{"formula": "CaMoB3", "sg": "P21/m", "xc": "r2SCAN meta-GGA", "E_f [eV/atom]": -0.44}
{"formula": "Hf5CuSn3", "sg": "P63/mcm", "xc": "DFT (PBEsol)", "shear modulus of elasticity [GPa]": 71, "Young's modulus [GPa]": 180}
{"formula": "MgFeCr₄O₈", "sg": "F4̄3m", "xc": "r2SCAN+U", "remark": "the magnetic order is undecided", "magnetization M [Bohr magnetons per atom]": 0.14}
{"formula": "AgAlSnS₄", "sg": "I4̄", "xc": "HSE06 with spin-orbit coupling", "calculated band gap [eV]": 2.74}
{"formula": "Mn5Ga3", "sg": "Cmmm", "xc": "r2SCAN meta-GGA", "magnetization M [Bohr magnetons per atom]": 0.00}
{"formula": "LiPdGa2", "sg": "Fm-3m", "xc": "r2SCAN+rVV10", "magnetization M [Bohr magnetons per atom]": 0.00}
{"formula": "LaAuSb₂", "sg": "P4/nmm", "xc": "the RPA on the bulk modulus (on r2SCAN's orbitals)", "RPA bulk modulus [GPa]": 78}
{"formula": "HfV₂Ga₄", "sg": "I4/mmm", "xc": "r2SCAN meta-GGA", "shear modulus of elasticity [GPa]": 94, "Young's modulus [GPa]": 228}
{"formula": "RuAs", "sg": "Pnma", "xc": "r2SCAN meta-GGA", "magnetization M [Bohr magnetons per atom]": 0.00}
{"formula": "V₂SiO₅", "sg": "P1̄", "xc": "HSE06 hybrid DFT", "remark": "the magnetic order is undecided", "maximum magnetic moment on an individual atom [Bohr magnetons]": 1.54, "saturation magnetization [T]": 0.00, "energy of the lowest non-ferromagnetic order relative to the ferromagnetic state [meV per magnetic atom]": -41}
{"formula": "Li₂Mn₄N₃", "sg": "P2₁/c", "xc": "PBEsol+DMFT at 600 K", "share of the density of states projected onto magnetic ions at the poorer gap edge in dynamical mean-field theory (0 if there is no gap or a wide band sets it) [%]": 0.00, "average long-lived magnetic moment of the Mn atoms from DMFT [Bohr magnetons]": 4.04}
{"formula": "orthorhombic SiP", "xc": "HSE06, without spin-orbit coupling", "calculated bandgap of the PV cell absorber [eV]": 1.87, "lab value": "band gap 1.71 eV"}
{"formula": "Cu₂SiS₃(100) slab", "sg": "Cmc2₁", "xc": "r2SCAN+rVV10", "ionization energy [eV]": 5.29}
{"formula": "Ti5CuSb3", "sg": "P63/mcm", "xc": "r2SCAN meta-GGA", "shear modulus of elasticity [GPa]": 77, "Young's modulus [GPa]": 192}
{"formula": "ZnMoN₂(101̄2) slab", "sg": "P6₃mc", "xc": "r2SCAN meta-GGA", "E_surf [J/m²]": 2.20}
{"formula": "ZrPtSn", "sg": "F4̄3m", "xc": "r2SCAN meta-GGA", "E_f [eV/atom]": -1.15}